Calculated properties

hybrid DFT (HSE06) predicts that Br$_{4}$FeNaRb [P2$_{1}$] has a calculated band-gap energy of 3.6 eV. hybrid DFT (HSE06) gives AgPaTe$_{3}$Tl [Cmcm] a calculated band-gap energy of 1.9 eV. hybrid DFT (HSE06) predicts that C$_{8}$H$_{9}$N$_{3}$ [P2$_{1}$/c] has a calculated band-gap energy of 3.8 eV. hybrid DFT (HSE06) predicts that BaTi2Nb2O6 [P4/mmm] has a calculated band-gap energy of 0.0 eV. hybrid DFT (HSE06) predicts that CS$_{3}$Y$_{4}$ [Cmmm] has a calculated band-gap energy of 0.0 eV. hybrid DFT (HSE06) gives C$_{4}$H$_{8}$CuO$_{6}$ [P-1] a calculated band-gap energy of 4.2 eV. hybrid DFT (HSE06) gives Rb2ThBr2Cl4 [I4/mmm] a calculated band-gap energy of 5.8 eV. hybrid DFT (HSE06) predicts that AsAu$_{2}$Ba$_{2}$P [P-6m2] has a calculated band-gap energy of 0.0 eV. hybrid DFT (HSE06) gives Cu4SBr3 [Pmn21] a calculated band-gap energy of 0.0 eV. hybrid DFT (HSE06) predicts that O$_{4}$ScW [Cmmm] has a calculated band-gap energy of 1.6 eV. hybrid DFT (HSE06) predicts that AgBi2SbO6 [R3] has a calculated band-gap energy of 3.9 eV. DFT (r2SCAN) gives Ac$_{2}$HfN$_{6}$P$_{2}$ [R-3m] a calculated band-gap energy of 2.2 eV. Experimentally, BiB3O6 (C2) has a band gap of 4.55 eV (single crystal). DFT (r2SCAN) gives β-bismuth triborate [P2$_{1}$/c] a calculated band-gap energy of 4.6 eV. hybrid DFT (HSE06) gives Rb3TcF8 [P63mc] a calculated band-gap energy of 3.9 eV. hybrid DFT (HSE06) gives Br$_{2}$EuH$_{2}$O$_{2}$Pb [Cm] a calculated band-gap energy of 1.7 eV. r²SCAN+rVV10 gives Bi$_{2}$CaCs$_{2}$Yb [P-4m2] a calculated band-gap energy of 0.1 eV. As measured, AgAsS2 (phase not stated) has a band gap of 2.08 eV (295 K, indirect, polarization perpendicular to crystal axis, indirect absorption edge). hybrid DFT (HSE06) gives trechmannite (AgAsS$_{2}$) a calculated band-gap energy of 2.3 eV. hybrid DFT (HSE06) predicts that ZnSnF6 [Fm-3m] has a calculated band-gap energy of 6.0 eV. hybrid DFT (HSE06) predicts that Li$_{3}$PaS$_{8}$U$_{3}$ [R-3m] has a calculated band-gap energy of 0.1 eV. hybrid DFT (HSE06) predicts that Br$_{5}$ClMoRb$_{2}$ [Fmm2] has a calculated band-gap energy of 1.3 eV. hybrid DFT (HSE06) predicts that Al$_{3}$Ge$_{3}$Mg [R-3] has a calculated band-gap energy of 0.0 eV. hybrid DFT (HSE06) gives CaNaPS$_{4}$ [P2$_{1}$/m] a calculated band-gap energy of 3.5 eV. hybrid DFT (HSE06) predicts that Sr3NiScO6 [C2/c] has a calculated band-gap energy of 2.2 eV. hybrid DFT (HSE06) gives Ba3In2WO9 [P-3m1] a calculated band-gap energy of 3.9 eV. DFT (r2SCAN) gives Pd$_{4}$ScZn$_{3}$ [R-3m] a calculated band-gap energy of 0.0 eV. hybrid DFT (HSE06) predicts that GaC$_{4}$N$_{2}$H$_{4}$Cl$_{3}$ [C2/c] has a calculated band-gap energy of 4.5 eV. hybrid DFT (HSE06) gives Ni2PtSi [I4/mcm] a calculated band-gap energy of 0.0 eV. hybrid DFT (HSE06) predicts that MgSe$_{14}$Si$_{2}$Y$_{6}$ [P3] has a calculated band-gap energy of 2.7 eV. hybrid DFT (HSE06) predicts that La$_{3}$MoN$_{5}$ [I4/mcm] has a calculated band-gap energy of 1.5 eV. r²SCAN+rVV10 predicts that BrClIPu [Imm2] has a calculated band-gap energy of 0.8 eV. DFT (r2SCAN) gives CaRh2GeSi [I4mm] a calculated band-gap energy of 0.0 eV. hybrid DFT (HSE06) gives calcium gallogermanate [C2] a calculated band-gap energy of 5.1 eV.